At the r²SCAN+D3(BJ) level, a 2D sheet of Sb6S4Te5 [C2/m, no. 12] (1 layer) shows a calculated energy band gap of 0.86 eV.

At the HSE06 hybrid DFT level, a Nb atom occupying a Sn lattice site in BaHgSnS4 [Ama2, no. 40] (1 in 4) shows a calculated widest gap in the density of states around EF of 1.145 eV, a calculated HOMO-LUMO energy gap ΔEHL of 0.925 eV, a net spin magnetization integrated over the cell of 1 μ_B and a maximum local spin moment of 0.546 μ_B. In experiments on undoped BaHgSnS4 (Ama2), the band gap is 2.77 eV (powder).

At the r²SCAN+D3(BJ) level, aluminium niobate (AlNbO4) [I41md, no. 109] shows a calculated minimum direct energy gap of 2.601 eV.

At the DFT (PBEsol) level, the (001) facet of V5Al2 [C2/m, no. 12] (13.2 Å film) shows a N(E) within ~0.2 eV of EF of 1.216 states/eV per atom.

According to SOGGA, Ru3Ir2Ni [P3m1] has a N(E) within ~0.2 eV of EF of 1.077 states/eV per atom.

According to vdW-DF3-opt1, Zr5P2Se4 [C2/m, no. 12] has a N(E) within ~0.4 eV of EF of 0.376 states/eV per atom.

At the DFT (PBEsol) level, a neutral vacant Pt site in Sr2PtH4 [I4/mmm, no. 139] (35-atom cell, from the pure elements) shows a formation energy E_f of 1.97 eV.

At the MS-PBEl level, the (11-20) facet of iridium trioxide (IrO3) [R-3c, no. 167] (12.0 Å film) shows a calculated energy band gap of 0.00 eV.

At the HSEsol level, the (111) surface of USi3 [Pm-3m] (11.5 Å film) shows a calculated energy band gap of 0.00 eV. In the lab, bulk USi3 (cubic, Pm-3m) shows a band gap of 0 eV (metallic, no gap).

At the MACE-MPA-0 (machine-learned potential) level, Hf4MnRh3 [P4/mmm, no. 123] shows an E_form of -0.74 eV atom⁻¹.

According to HSE06 hybrid DFT, the (101) facet of Nb5Ga3 [I4/mcm, no. 140] (9.0 Å film) has a vacuum work function of 4.06 eV.

According to r2SCAN meta-GGA, a neutral In antisite on the Pt site (site 2 of 3) in ordered YPt2In0.5Ga1.5 [P-4m2, no. 115] (30-atom cell, from the pure elements) has a formation energy E_f of 1.78 eV.

At the HSE06 hybrid DFT level, a neutral Si antisite on the Sn site in ordered Si0.5Ge0.375Sn0.125 [Amm2, no. 38] (32-atom cell) shows a calculated widest gap in the density of states around EF of 0.719 eV and a calculated HOMO-LUMO energy gap ΔEHL of 0.719 eV.

At the PET-OMat-S (machine-learned potential) level, W6PdIr [Pm-3, no. 200] shows an incompressibility of 277 GPa.

According to HISS, NbW2Mo4 [I4mm, no. 107] has a calculated energy band gap of 0.00 eV.

According to DFT (PBEsol), the (11-20) facet of CaYPt4Sn2 [P-6m2, no. 187] (9.0 Å film) has a vacuum work function of 4.05 eV.